First-principles data

Task: estimate the MS2 result for a (110) slab of tellurium (Te) (space group Pm-3m) (8.9 Å thick film).
Answer: DOS near E$_F$ (about ±0.2 eV) 0.735 states/eV per atom

Task: estimate the HSEsol+SOC result for a thin film exposing the (001) face of HfMo$_2$Nb$_6$ (~9 Å thick, indexed on the ordered crystal's axes, outermost Nb replaced by Ti).
Answer: calculated energy band gap 0.0 eV

Task: estimate the PBEsol result for GaGe$_2$MgSr (space group I-4m2).
Answer: unit-cell parameter a 4.309 Å, c-axis lattice parameter 11.83 Å, crystallographic density D$_x$ 4.944 g/cm3, mean nearest-neighbor separation 2.804 Å and closest atom–atom distance 2.645 Å

Q: What does r2SCAN give for Bi1 Br1 Mn1 S2 (space group #12) (remark: not the ground state)?
A: The unit-cell parameter a is 12.73 Å, the cell length b is 3.937 Å and the c-axis lattice parameter is 9.528 Å.
Experiment gives it a = 12.767, b = 3.947, c = 9.574 Å (on the paper's own axes).

Task: estimate the MACE-MPA-0 (machine-learned potential) result for In2GaAl2B3P8 (space group P222).
Answer: formation enthalpy -0.1 eV/atom

Q: What does PET-OMat-S (machine-learned potential) give for MgTe (space group Fm-3m)?
A: The bulk modulus is 46 GPa.

Q: What does r2SCAN give for a sheet of InSiTeS2?
A: The valence band maximum below the vacuum level is 6.1 eV.

Q: What does r2SCAN+D3(BJ) give for a (11-20)-oriented Ca$_2$Ga$_2$LaZn$_2$ surface (space group R-3m) (4.4 Å thick film)?
A: The work function is 3.1 eV.

Q: What does PBEsol give for Ru$_{12}$Si$_7$Zr$_2$ (space group P-6)?
A: The DOS near E$_F$ (about ±0.4 eV) is 0.800 states/eV per atom.

Task: estimate the PBEsol result for Ge substituting for Si in Mg2Pd3Si (space group R-3m) (1 in 4).
Answer: DOS near E$_F$ (about ±0.4 eV) 0.262 states/eV per atom

Task: estimate the PET-MAD-S 1.6 (machine-learned potential) result for As$_2$PSe$_6$Sn$_6$ (space group C2/m) (remark: doubtful: it includes the strain energy of another functional's geometry).
Answer: formation enthalpy -0.2 eV/atom

Q: What does vdW-DF3-opt2 give for the point defect Zr$_{Ta}$ in K$_3$O$_9$ScTa$_2$ (space group P-3m1) (1-in-6 replacement)?
A: The DOS near E$_F$ (about ±0.4 eV) is 0.643 states/eV per atom.